r²SCAN+rVV10 gives Ti-doped orthorhombic Pbcn Hf$_{0.5}$Zr$_{0.5}$O$_2$ with 9.38% of cation sites doped (stress-free, one quasi-random Zr15Hf14Ti3O64 cell) (remark: not checked against measurements) a shortest axis of the pseudocubic unit cell of 4.928 Å, a pseudocubic lattice parameter b$_{pc}$, with a$_{pc}$ ≤ b$_{pc}$ ≤ c$_{pc}$ of 5.163 Å and a longest pseudocubic lattice constant of 5.642 Å. ωB97M-V/SMD//B3LYP-D4 gives the third intermediate in the aqueous cleavage of the Si-Si bond of SiHF-Si on an edge of a ten-atom cage cut from silicon and capped with H, as on a (100) face (a cluster model of silicon) by F⁻ (3 further explicit waters, etchant at 1 mol/L, associative path; at this point: with the bond broken and a new group on the center) a partial charge on the central Si from IAO population analysis of 1.32 e, a charge of the departing Si atom in the intrinsic atomic orbital basis of -0.39 e and a Wiberg bond index of the newly formed Si–O bond of 0.40. DFT-PBEsol predicts that Cu3Au-type TaIr$_3$ has an a of 3.883 Å. Measurements on it find a = 3.889 Å (diffraction). ωB97X-D3(BJ) predicts that gaseous Lu(OH)⁺ (doublet, cation of: hydroxolutetium) has a vibrational zero-point energy of 0.349 eV. DFT (r2SCAN) gives an In atom (bonded to 6 O; 3.31 Å from the defect) at interstitial H (charge -1; as a hydroxyl; nearest metals Zn at 2.2 Å, Zn at 2.4 Å, Zn at 2.4 Å, In at 2.6 Å and Zn at 2.7 Å) in In-Zn-O in the amorphous phase (In:Zn at. ratio 1:3) (remark: not checked against measurements; a learned potential made the glass; it may ionize in a larger cell; metals trap two of the electrons, and in HSE06 such forms are almost never as stable as charge +1; includes a lasting rearrangement of the glass; without the cell's charged background, about 0.2 eV higher per unit of positive charge; with the core hole its sign may differ) an In 1s BE shift (initial state only) vs. mean In BE of the defect-free film of -0.03 eV and an initial-state contribution to the In 1s binding energy shift, referenced to the same atom with no defect present of 0.09 eV. CCSD(T)//ωB97X-D3(BJ) predicts that dissociative electron attachment to gas-phase Ir(CO) giving Ir⁻ + CO (remark: not checked against measurements) has a 0 K thermochemical limit for the reaction of 1.05 eV. optB88-vdW//rev-vdW-DF2 gives the reaction N2* → 2 N* on Si-terminated hexagonal MoSi2(10-11) (remark: not checked against measurements; the surface itself rearranges) a ΔE$_r$ (each adsorbed species calculated separately) of -0.99 eV. CCSD(T)//ωB97X-D3(BJ) gives the gas-phase dissociation AlH2Et → AlH2 + C2H5 (remark: not checked against measurements) an energy required to break the bond at T = 0 K of 3.26 eV. DD-r²SCAN gives the Cu$_\text{Ge}$ defect in germanium-I (net spin 2 μB at charge -1 and 1 μB at charge -2) (remark: the spin is unsure; depends on the cell's size) a configuration-coordinate difference ΔQ between the q = -1 and q = -2 equilibrium geometries of 1.89 amu^½ Å and a largest shift in atomic position between the relaxed -1 and -2 charge states of 0.07 Å. PBE0-D3(BJ) predicts that the gas-phase reaction Ga(NEt2)3 + H2O → Ga(NEt2)2(OH) + HNEt2 has a size of the imaginary frequency along the reaction coordinate at the transition state of 744 cm^-1, a transition-state O-H bond length (bond being broken) of 1.129 Å, a transition-state Ga-N bond length (bond being broken) of 1.968 Å, a d(N-H) of the forming bond in the transition state of 1.427 Å and a d(Ga-O) of the forming bond in the transition state of 2.065 Å. r²SCAN ΔSCF on r²SCAN+rVV10 geometries predicts that a Cl atom (bonded to Si, and to Zn of the surface) of intact adsorbed SiMe3Cl on bare a-InGaZnO$_4$ surface (coverage 0.86 per nm²) (remark: not checked against measurements; one small patch, and a learned potential made the glass; at best metastable, as a reacted form is lower) has a shift in chlorine 2p3/2 binding energy from that of chlorine bonded to silicon in trimethylchlorosilane (TMCS) vapor of 0.88 eV, an initial-state part of the Cl 2p3/2 shift (relative to Cl bonded to Si in gaseous SiMe3Cl) of 2.28 eV and a final-state (screening) part of the Cl 2p3/2 shift (relative to Cl bonded to Si in gaseous SiMe3Cl) of -1.40 eV. DFT (r2SCAN) gives cleavage fracture on (110) planes in aluminum arsenide (space group F-43m, cubic) (cut between atomic planes 2.01 Å apart, with Al and As outermost on both sides) (remark: on a k-mesh that may miss the band edges) a theoretical bandgap at a rigid opening displacement of 0.15 Å of 1.79 eV, a theoretical bandgap at a rigid opening displacement of 0.3 Å of 1.76 eV, a theoretical bandgap at a rigid opening displacement of 0.45 Å of 1.73 eV, a theoretical bandgap at a rigid opening displacement of 0.6 Å of 1.70 eV, a theoretical bandgap at a rigid opening displacement of 0.66 Å of 1.68 eV and a theoretical bandgap at a rigid opening displacement of 0.8 Å of 1.63 eV. HSE06 on r²SCAN geometries predicts that the (0001) SF with the Zhdanov sequence (3,3) in silicon carbide (space group P6$_3$mc, hexagonal) (4H polytype, Zhdanov numbers counted towards the Si face, repeated every 55 Å) has a theoretical band-gap shrinkage of 0.254 eV, a VBM shift relative to the perfect crystal of 0.013 eV, a conduction band offset relative to the perfect crystal (positive upward) of -0.241 eV and a theoretical band gap of the unfaulted crystal of 3.139 eV. PBE0-D3(BJ)//ωB97X-D3(BJ) gives the gas-phase dissociation GeHMe2Cl → GeHMeCl + CH3 (remark: not checked against measurements) an energy required to break the bond at T = 0 K of 3.31 eV. ωB97X-D3(BJ) predicts that the gas-phase silylation Ni(acac)2 + Si2H6 → Ni(SiH3)(acac) + SiH3OC(CH3)(CHC(CH3)(O)) (acac: acetylacetonate) has a bond length r(Si–Si) for the reacting bond of reactant 2 of 2.33 Å, a second-reactant Si–Si Mayer bond order for the bond that reacts of 0.95 and a second reactant's Hirshfeld charge on the reaction-site silicon atom of 0.2 e. DFT (r2SCAN) predicts that the Mn$_\text{Zn}$ defect in wurtzite zinc(II) oxide (space group P6$_3$mc, hexagonal) (net spin 3 μB at charge +2 and 4 μB at charge +1) (remark: one charge would lose its carrier to a band; from an extrapolated curve; such barriers missed their lab check, and real ones can be far lower) has an electron capture barrier E$_b$ (classical, CCD, initial charge state q = +2) of 0.05 eV, a Marcus barrier height for electron trapping at the defect with charge +2 of 0.10 eV and a ΔE$_b$ for h⁺ capture (Marcus), initial charge state +1 of 0.30 eV. hybrid DFT (HSE06) gives V$_3$PN (space group Cmcm, orthorhombic) (r2SCAN structure, axes a < c < b) a G/A (ballistic) across (001) of 0.520 ×10¹⁵ S/m², a G/A (ballistic) across (100) of 0.644 ×10¹⁵ S/m², a G/A (ballistic) across (010) of 0.429 ×10¹⁵ S/m², a G/A (ballistic) across (110) of 0.622 ×10¹⁵ S/m², a G/A (ballistic) across (101) of 0.620 ×10¹⁵ S/m² and a G/A (ballistic) across (011) of 0.499 ×10¹⁵ S/m². PBE0-D3(BJ)/SMD//B3LYP-D4 gives the aqueous cleavage of the Si-O bond of Si(CH3)(OH)2-OSiH3 (a cluster model of a low-k organosilicate) by water (3 further explicit waters, in pure water, associative path) (remark: this method missed its lab check) an overall free-energy barrier ΔG‡ (25 °C, largest climb from the reactants or any earlier minimum) of 102.9 kJ/mol and a log10 of the reaction rate per bond in 1/s from the Eyring equation for pure water at 25 °C of -5.2. harmonic transition-state theory on RPBE//rev-vdW-DF2 predicts that the surface reaction CH$_2$CO_ads → CHCO_ads + H_ads on single-crystal Ir(111) has a log10 of the forward rate constant in s⁻¹ at 200 °C of 12.1, a log10 of the forward rate constant in s⁻¹ at 300 °C of 12.4, a log10 of the forward rate constant in s⁻¹ at 400 °C of 12.6, a log10 of the site-normalized backward rate constant in s⁻¹ at unit coverages, 300 °C of 7.5 and a log10 of the reaction probability per gas-surface collision at 300 °C of 0.0. hybrid DFT (HSE06) gives an N dangling bond (backed by three Ga) with added H near the interface of SiO2 on the polar faces of Al0.25Ga0.75N (1.1 Å into the Al0.25Ga0.75N from interface 2, the N face, (000-1), of Al0.25Ga0.75N against SiO2) (remark: one site in one model; a lower structure may be missing; not checked against measurements) a ΔE$_{rxn}$ for passivation at E$_F$ = (E$_C$ + E$_V$)/2 of Al$_{0.25}$Ga$_{0.75}$N (molecular H$_2$ reservoir, negative = exothermic) of -2.38 eV. optB88-vdW//r²SCAN+rVV10 gives the reaction GeH4 → GeH3* + H* (with the H going to the surface's O, opening one of the surface's Si-O bonds) on methylated amorphous SiO2 (a model of SiOCH), with 2.8 Si-CH3 and 1.4 OH per nm² (1.45 nm² cell) (remark: not checked against measurements; one patch of a glass that a learned potential made; the slab may have a lower form) a ΔE$_r$ for forming the adsorbed products from the non-interacting reactants, with the surface annealed of 0.30 eV. transition-state theory on ωB97M-V//r²SCAN+rVV10 gives the reaction O-H* + HfCp2Cl2 → O-Hf(C5H5)2Cl* + HCl (HfCp2Cl2 = dichlorobis(cyclopentadienyl)hafnium) on amorphous TiO$_2$ with 4.1 OH/nm² (1.46 nm² cell, gas at 10 Pa) (remark: not checked against measurements; one patch of a glass that a learned potential made) an Arrhenius activation energy of the gaseous product's desorption step, 250 °C of 0.53 eV and a 250 °C desorption rate constant of the gaseous product, as log10(k/s⁻¹) of 10.2. transition-state theory on rev-vdW-DF2//r²SCAN+rVV10 gives RuO4 adsorbed on AlN(0001), with NH2 on three in four of the top Al atoms and NH3 on the rest (1.00 nm² cell) (remark: not checked against measurements; the polar slab has an unscreened field) an activation energy of non-dissociative desorption at 250 °C (Arrhenius) of 0.29 eV, a log10 of the first-order rate constant for molecular desorption in s⁻¹ at 150 °C of 11.6, a log10 of the first-order rate constant for molecular desorption in s⁻¹ at 250 °C of 12.3, a log10 of the first-order rate constant for molecular desorption in s⁻¹ at 350 °C of 12.8 and a log10 of the first-order rate constant for molecular desorption in s⁻¹ at 450 °C of 13.0. HSE06+D3(BJ) predicts that a Se vacancy with added F near the interface of amorphous HfO2 on monolayer WSe2 (1.6 Å into the monolayer WSe2 from interface 1) (remark: one site in one model) has a spin-only total magnetic moment of the supercell, charge state +1 of 0.00 μB, a shortest interatomic distance from the F atom to a bonded neighbour, W, charge state +1 of 2.227 Å and an IAO charge on the fluorine atom (q = +1) of -0.50 e. DFT (r2SCAN) predicts that the Shockley partial with its Burgers vector at 30° to the dislocation line in cadmium telluride (space group F-43m, cubic) (Burgers vector 1/6⟨112⟩, line along ⟨110⟩, glide plane (111), core structure: shuffle set, without the glide set's core column, dipole array with cores 21 Å apart) (remark: not checked against measurements; the cell has little or no gap, so it may not be converged) has a θ$_{min}$ at the Te core of 97 degrees and a maximum bond angle at the Te core of 120 degrees. B2GP-PLYP-D3(BJ)//ωB97X-D3(BJ) gives the unimolecular decomposition of ICN(g) to CN(g) and I(g) (parent molecule: cyanogen iodide) (remark: not checked against measurements) an energy required to break the bond at T = 0 K of 3.45 eV. r²SCAN+rVV10 predicts that the etch step SF4(g) → F (on 1 Mg) + SF3 (on 2 Mg and 1 O) (SF4 breaking its S-F bond) on (100) face of MgO with no preadsorbed species (1.41 nm² cell) (remark: the saddle covers only a later part of the step; charges from the smooth valence density) has a total Bader charge of the gas-derived atoms at the transition state of -0.46 e. DFT (r2SCAN) predicts that a Ga atom (bonded to 4 O; 2.35 Å from the defect) at interstitial H (charge +1; as a hydroxyl; nearest metals Ga at 2.4 Å, Ga at 2.5 Å, Ga at 2.5 Å, Ga at 2.7 Å and Ga at 2.8 Å) in Ga$_2$O$_3$ in the amorphous phase (remark: such values missed their lab check; a learned potential made the glass) has a gallium-71 quadrupolar coupling C_Q of -17.6 MHz and a quadrupolar asymmetry parameter η$_Q$ of 0.35. scalar-relativistic LDA gives a pair of neutral Ti and Rh atoms in vacuum (lowest electronic state found, classical scattering by the repulsive part of the potential, by centre-of-mass energy) (remark: not checked against measurements) a diffusion cross-section Q⁽¹⁾ at E = 100 eV of 3.57 Å², a diffusion cross-section Q⁽¹⁾ at E = 300 eV of 2.34 Å², a diffusion cross-section Q⁽¹⁾ at E = 1000 eV of 1.34 Å² and a diffusion cross-section Q⁽¹⁾ at E = 3000 eV of 0.690 Å². DFT (r2SCAN) predicts that the Σ3 [1-10] asymmetric tilt grain boundary with boundary planes (774) and (558) in bcc Nb (remark: not checked against measurements; may depend on the cell's size) has a separation work with plain, relaxed crystal surfaces as the final state of 3.79 J/m². binary-encounter-Bethe (BEB) theory on Hartree-Fock orbitals with an ωB97M-V threshold gives gaseous VCl2 (name: vanadium dichloride) (remark: not checked against measurements; Hartree-Fock's electronic state may differ from DFT's) a ⟨σ$_{ion}$ v⟩ for Maxwellian electrons at kT_e = 2 eV of 1.9e-16 m³/s, a ⟨σ$_{ion}$ v⟩ for Maxwellian electrons at kT_e = 3 eV of 1.8e-15 m³/s, a ⟨σ$_{ion}$ v⟩ for Maxwellian electrons at kT_e = 5 eV of 1.3e-14 m³/s and a ⟨σ$_{ion}$ v⟩ for Maxwellian electrons at kT_e = 10 eV of 6.8e-14 m³/s. ωB97M-V//ωB97X-D3(BJ) gives the gas-phase DEA pathway from BCl(AsH$_3$) to Cl plus a B(AsH$_3$)⁻ ion consisting of weakly bound subunits (remark: not checked against measurements; the neutral has a lower form) a 0 K thermochemical limit for the reaction of 4.33 eV.